DFT (r2SCAN) gives hexagonal dicobalt silicide in P6$_3$/mmc a mean atomic volume of 10.3 Å3/atom. Experimentally, Co2Si (Pnma) has a volume of 10.89 Å³/atom (diffraction). MACE-MPA-0 (machine-learned potential) predicts that rhombohedral Ce$_2$Rh$_3$Al in R-3m has a lowest optical-branch frequency at the BZ center (negative for an imaginary mode) of 66.72 1/cm.